Calculated properties

- Au2O3 (gold oxide) (space group Fdd2), (010) surface, 12.8 Å film: PBE theoretical band gap 0.3 eV
- ZrSiO4 (space group I41/amd), (110) surface, 9.4 Å film: PBE0@PBE theoretical band gap 7.2 eV [lab value: bulk ZrSiO4 (body-centred tetragonal, I41/amd): band gap = 6.5 eV (approximate)]
- monoclinic ZrO2, (010) surface, 13.1 Å film: PBEsol theoretical band gap 2.1 eV [lab value: bulk ZrO2 (P21/c): band gap = 5.5 eV]
- Cs3OBr (space group Pm-3m): PBE theoretical band gap 0.3 eV